Computed values

Calculations on ordered Hf0.5Zr0.5O2 (space group P-4m2) (-1.5% biaxial strain in the (001) plane) with LDA yield a lattice parameter a of 3.492 angstrom, a c-axis lattice parameter of 5.131 angstrom, a crystal density of 8.858 g/cm^3, an average distance from each atom to its closest neighbor of 2.048 angstrom, a minimum first-shell coordination distance d_min of Hf of 2.042 angstrom and a maximum distance from Hf to its first-shell neighbors of 2.290 angstrom.
With GGA-PBE, we obtain for VCo2NiSi2 (space group Pmc21) an atomic volume of 11.8 Å³ per atom.
Calculations on arsenic(II) sulfide (AsS) (space group P63mc) with r²SCAN+rVV10 yield a mean density of states in a window of roughly ±0.2 eV centred on E_F of 0.718 states/eV per atom and a mean carrier speed at the Fermi energy of 3.799 10⁵ m/s.
Calculations on 3R-molybdenum(IV) sulfide (space group R3m) (-2% biaxial strain in the (0001) plane) with PBE+D3(BJ) yield a theoretical band gap E_g of 0.84 eV.
With BLYP, we obtain for Pd5CoGe3 (space group Amm2) (remark: doubtful: it includes the strain energy of another functional's geometry) a formation energy from the elements of -0.24 eV atom⁻¹.
Calculations on ordered WS0.75Se1.25 (space group Cm) (+1.5% biaxial strain in the (100) plane) with PBE+D3(BJ) yield a theoretical minimum direct energy gap of 1.339 eV.
With GGA-PBE, we obtain for ordered Si0.5Sn0.5 (space group Imm2) (remark: doubtful) a mean density of states in a window of roughly ±0.2 eV centred on E_F of 0.065 states/eV per atom.
Calculations on Hf2IrNi (space group P4/mmm) with GGA-PBE yield a formation energy from the elements of -0.66 eV atom⁻¹.
Calculations on Cs2NiF5 (space group C2/m) with PBE+U yield a formation energy from the elements of -2.54 eV atom⁻¹.
Calculations on VPO3 (space group R3m) with AM05 (remark: not the ground state) yield a formation energy from the elements of -1.73 eV atom⁻¹.
With GGA-PBE, we obtain for TmCr4Sb2 (space group P42nm) an atomic volume of 17.5 Å³ per atom.
With GGA-PBEsol, we obtain for cuprite (dicopper oxide) a Hill shear modulus of 4.38 GPa, an aggregate Young's modulus Y (VRH) of 13.01 GPa, a second-order elastic constant C11 of 144.8 GPa, a second-order elastic constant C12 of 128.4 GPa and a second-order elastic constant C44 of 2.81 GPa. Experiment gives Cu2O (Pn-3m) a shear modulus of 10.3 GPa (single crystal, ultrasonic), a Young's modulus of 30.12 GPa (cuprite, 293 K), a C11 of 126.1 GPa (cuprite, 293 K), a C12 of 100.3 GPa (pulse-echo) and a C44 of 13.6 GPa (cuprite, 293 K).